Within PET-OMat-S (machine-learned potential), W2As3 (C2/m) (uniaxial [100] strain of +1.6%, laterally clamped) is found to have an energy relative to the unstrained structure of 3.082 meV/atom and a uniaxial stress σ (positive in tension) of 3.427 GPa.
AuSc2NaO4 (C2/m) was studied in PBE, where its m_e* equals 0.71 m₀.
hexagonal close-packed Ir (-2% (0001) biaxial strain) was studied in SevenNet-0 (machine-learned potential), where its mean atomic volume equals 14 A^3/atom. Experimentally, unstrained Ir (Fm-3m) has a volume of 14.15 Å³/atom (diffraction).
Within PET-OMAD-S (machine-learned potential), Nb2MoCN2 (P3m1) is found to have a lowest ω_opt(Γ) (< 0 if imaginary) of 83.65 cm-1.
Within PBEsol, zincblende InSb (F-43m) is found to have a mean atomic volume of 34 A^3/atom. Experiment gives it a volume of 33.98 Å³/atom (diffraction).
Within PBE+D3(BJ), WVSSe3 (P3m1) (+3% biaxial strain parallel to (0001), zero out-of-plane strain) is found to have a mean density of states in a window of roughly ±0.2 eV centred on E_F of 0.192 states/eV per atom, a spin polarization near E_F of -47.87 %, a largest atomic spin magnetic moment of 0.880 μB, an energy relative to the unstrained structure of 21.92 meV/atom and an average in-plane stress (tensile positive) of 6.071 GPa.
Within SevenNet-l3i5 (machine-learned potential), SnTiPb2O6 (Fm-3m) is found to have a mean atomic volume of 13 A^3/atom.
AlGa2SbAs2 (P3m1) was studied in PET-OMAD-S (machine-learned potential) (remark: without LO-TO splitting), where its ω_max(Γ) equals 327 cm-1.
AlGa3In3Sb7 (R3m) (uniaxial strain ε = -3% along [0001]) was studied in PBE, where its mean atomic volume equals 32 A^3/atom.
In2ScYN4 (R-3m) was studied in MACE-MPA-0 (machine-learned potential), where its elastic constant C44 equals 64.97 GPa, its Hill-averaged Poisson ratio equals 0.265, its longitudinal wave speed c_L in a polycrystal equals 5.953 km/s, its polycrystalline shear wave velocity equals 3.366 km/s and its Θ_D (elastic) equals 473.3 K.
Within MACE-MPA-0 (machine-learned potential), CsInHf2O6 (P4/mmm) (remark: without LO-TO splitting) is found to have an ω_max(Γ) of 719 cm-1.
Within rev-vdW-DF2, 1T-TiTe2 (P-3m1) (-0.8% (0001) biaxial strain) is found to have a mean atomic volume of 26 A^3/atom. In experiments on unstrained TiTe2 (P-3m1), the volume is 26.76 Å³/atom (diffraction).
Within PBEsol, Sn2HfSiO8 (Cmmm) (+3% biaxial strain parallel to (001), zero out-of-plane strain) is found to have a hole conductivity effective mass (directional harmonic mean) of 1.900 m₀, an energy relative to the unstrained structure of 24.48 meV/atom and an average in-plane stress (tensile positive) of 11.25 GPa.
ZnHgS2 (P3m1) was studied in HSE03, where its calculated VBM–CBM gap equals 1.3 eV.
Mn2Cd3Te5 (R-3m) was studied in PBEsol (remark: not the ground state), where its E_f equals -0.1 eV atom⁻¹.
Within LAK, NbWO4 (Cmmm) (+2% biaxial strain in the (001) plane) is found to have a mean density of states in a window of roughly ±0.2 eV centred on E_F of 0.488 states/eV per atom.
A sheet of PbBr2 was studied in HSE06@PBE, where its electron affinity (EA) equals 4.1 eV.
Within SevenNet-0 (machine-learned potential), Sn4Cu3Au (P2/m) (+1.6% (001) biaxial strain) is found to have an energy relative to the unstrained structure of 2.432 meV/atom and an average in-plane stress (tensile positive) of 1.110 GPa.
CdS (P63mc) (pressure: 1 GPa) was studied in LDA, where its mean atomic volume equals 23 A^3/atom. Experimentally, CdS (F-43m) at ambient pressure has a volume of 24.81 Å³/atom (diffraction).
Within PBEsol, TiGe (F-43m) is found to have a mean atomic volume of 24 A^3/atom.
Within GFN1-xTB (tight binding), SnGe2 (P-3m1) is found to have a mean atomic volume of 27 A^3/atom.
Within PBEsol, TiNbAl6 (C2/m) (-1.2% biaxial strain in the (100) plane) is found to have a unit-cell parameter a of 9.415 Å, a length of lattice vector b of 3.772 Å, a cell parameter along the c axis of 7.552 Å, a D_calc of 4.093 g cm⁻³, an average nearest-neighbour interatomic distance of 2.664 Å and a distance from aluminum to the closest atom in its first coordination shell of 2.653 Å.
FeS (P4/nmm) was studied in PET-OMat-S (machine-learned potential) (remark: doubtful: it includes the strain energy of another functional's geometry), where its E_f equals -0.5 eV atom⁻¹. In the lab, FeS (pyrrhotite-α) shows a formation enthalpy of -100 kJ/mol (298 K).
wurtzite GaN (P63mc) (+3.6% (0001) biaxial strain) was studied in GW (G0W0@LDA), where its calculated VBM–CBM gap equals 2.3 eV. As measured, unstrained GaN (wurtzite, P63mc) has a band gap of 3.42 eV.